Computed values

formula; space group; case; experiment; method; result
trigonal Ta2V4O9; P321; -; -; r2SCAN+U; lowest optical phonon frequency ω_opt(Γ) 72 1/cm
trigonal Sb4Te5; P-3m1; -; -; vdW-DF-cx; magnetic moment per atom 0.00 Bohr magnetons per atom
rhombohedral MnFeAl4N6; R3m; -; -; r²SCAN; "chroma 4; lightness L* 57; CIE a* 0.00; b* (yellowness/blueness) 4; minimum plasma energy over polarizations 0.06 eV; ratio of the second-largest to the largest principal plasma energy 0.37"
rhombohedral RbBiS2; R-3m; -; -; r²SCAN; "calculated density 5.16 g/cc; energy relative to the most stable decomposition products -44 meV atom⁻¹; E_coh per atom 3.14 eV per atom"
Bi6O6TeBr4; Amm2; -; -; HSE06; calculated density 7.76 g/cc
rhombohedral Mg3Ge2; R-3c; -; -; r²SCAN; E_form -0.21 eV per atom
orthorhombic Sc4BiS2; Cmcm; -; -; r²SCAN; bulk modulus B_0 88 GPa
rhombohedral MgTe (magnesium telluride); R-3m; -; MgTe (F-43m): band gap = 3.5 eV (quoted in the Experimental column of Table 1); r²SCAN; computed bandgap 1.75 eV
hexagonal Sc2Hf3BP3; P6_3/mcm; -; -; PBEsol; magnetic moment per atom 0.00 Bohr magnetons per atom
trigonal TlGeS; P-3m1; -; -; r2SCAN+rVV10; magnetic moment per atom 0.00 Bohr magnetons per atom
monoclinic Mg2Ge3O8; C2/m; temperature: 300; -; Boltzmann equation in PET-MAD, on a structure that the potential relaxed and DFT didn't; "mean phonon thermal conductivity κ_ph at 300 K from the Peierls-Boltzmann equation with a learned interatomic potential 18.53 W/(m·K); maximum directional lattice thermal conductivity κ_lat at T = 300 K (BTE with MLIP force constants) 23.98 W/(m·K); phonon thermal conductivity κ_ph in the direction where it is lowest, from the Boltzmann equation with an ML potential at 300 K 11.91 W/(m·K); MLIP-based Boltzmann-transport lattice thermal conductivity anisotropy (highest/lowest direction) at 300 K 2.01; direction-averaged LTC in the isotopically pure limit at 300 K (MLP-based phonon BTE) 18.97 W/(m·K); mean relative phonon linewidth at 300 K (BTE, machine-learning potential) 1.40 %"
cubic Pt2Si (diplatinum silicide); Fm-3m; -; Pt2Si (I4/mmm): volume = 15.49 Å³/atom (diffraction); PBEsol; volume 15.2 Å^3/atom
trigonal Hf2NbC3; P-3m1; -; -; r²SCAN; "Allen–Dynes logarithmic average frequency 30.3 meV; London magnetic penetration depth of the defect-free crystal from r2SCAN 51 nm; ξ_0 (clean limit, r2SCAN) 189 nm; spread of SC gap Δ(k) over the FS, r2SCAN 34 %; λ⟨ω²⟩ (r2SCAN) 1091 meV²"
orthorhombic HgP2; Pna2_1; temperature: 300; -; Boltzmann equation in r2SCAN+rVV10; "orientation-averaged phonon thermal conductivity at 300 K from r²SCAN Boltzmann transport calculations 2.12 W/(m·K); minimum principal component of κ_ph(300 K) from the BTE at the r²SCAN level 1.48 W/(m·K); max-to-min anisotropy ratio of the phonon thermal conductivity at 300 K from r²SCAN BTE calculations 1.80; mean ratio of phonon line width to phonon frequency at 300 K (DFT-BTE, r2SCAN) 1.98 %; wave-like tunneling fraction of the lattice thermal conductivity at 300 K from the Boltzmann transport equation with r2SCAN 2.87 %"
Co2Si-type distrontium germanide; -; -; -; strained cells' stresses (r2SCAN); longitudinal modulus used as AMSET input 54 GPa
rhombohedral Cs4TlPb2BiO6; R3m; -; -; HSE06; computed bandgap 2.18 eV
orthorhombic CePd6O8; Cmmm; -; -; r²SCAN; volume 12.8 Å^3/atom
antifluorite dirhodium phosphide(331) surface; -; -; -; r²SCAN; E_vac − E_F 4.68 eV
cubic CdSc2O4; Fd-3m; -; -; r²SCAN; "shear modulus μ 59 GPa; elastic modulus 158 GPa"
tetragonal Nb2MoSe; P4/nmm; spin-orbit: if heavy; -; r2SCAN with the coupling to phonons; γ (r2SCAN, with SOC correction if any) 16.28 mJ/(mol K²)
Ca3(PO4)2; R-3m; -; -; HSE06, on the structure from r2SCAN; ion-clamped dielectric constant from the HSE06 hybrid functional 2.93
TiGeO4; Cmmm; temperature: 300; -; Boltzmann equation in PET-MAD, on a structure that the potential relaxed and DFT didn't; "MLIP-BTE fraction of phonon thermal conductivity arising from intermode tunneling at 300 K 3.00 %; 4-phonon scattering normalised by total scattering for heat-transporting modes at 300 K (phonon Boltzmann equation, MLFF) 7.0 %; Λ_50 at 300 K (phonon BTE, MLIP) 20.1 nm; lattice thermal conductivity along the a axis at 300 K from the Boltzmann transport equation with a machine learning interatomic potential 15.31 W/(m·K); MLIP-BTE κ_l ∥ b at 300 K 12.56 W/(m·K); lattice thermal conductivity κ_L in the c direction at 300 K from the phonon BTE with a machine learning interatomic potential 25.18 W/(m·K)"
monoclinic KPbTiTaS6; P2_1/m; -; -; a learned potential, on a structure that the potential relaxed and DFT didn't; "mean atomic volume of the structure optimised with a machine-learned potential and not with DFT 21.88 Å^3/atom; MLFF formation energy E_form of the MLFF-optimised structure without DFT re-optimisation -1.152 eV per atom; ML-potential decomposition energy (negative if stable, structure relaxed by the potential and not by DFT) 6 meV atom⁻¹"
Zn4SbAsI2; I-42m; -; -; a learned potential, on a structure that the potential relaxed and DFT didn't; "mean atomic volume of the structure optimised with a machine-learned potential and not with DFT 28.53 Å^3/atom; MLFF formation energy E_form of the MLFF-optimised structure without DFT re-optimisation -0.346 eV per atom; ML-potential decomposition energy (negative if stable, structure relaxed by the potential and not by DFT) 33 meV atom⁻¹"
tetragonal Sr3PbSeS3; P4/mmm; -; -; G₀W₀@r2SCAN (with r2SCAN's spin-orbit coupling added); "computed min. direct gap (G0W0, incl. SOC) 1.50 eV; computed direct QP gap minus fundamental QP gap (G_0W_0, SOC included) 0.00 eV"
monoclinic NpWO6; Pc; -; -; r2SCAN+U, with HSE06's ε∞; static ε_r 16.2
LiCaGa2; Cmcm; -; -; r2SCAN+rVV10, from the optical spectrum; Drude plasma frequency 4.35 eV
alpha-trisilicon tetranitride; -; -; -; HSE06; magnetic moment per atom 0.00 Bohr magnetons per atom
monoclinic ordered GaSe0.5S0.5(001) surface; P2/m; -; -; r2SCAN+rVV10; ionization energy 6.00 eV
monoclinic Be2Zn7As6; P2_1; -; -; HSE06; computed minimum vertical gap between the valence and conduction bands 0.68 eV
rhombohedral Bi6IrO12; R-3; -; -; r²SCAN; magnetic moment per atom 0.00 Bohr magnetons per atom
orthorhombic GeSe (germanium monoselenide); Pca2_1; -; GeSe (Pnma): density = 5.6 g/cm³; r2SCAN+D4; calculated density 5.29 g/cc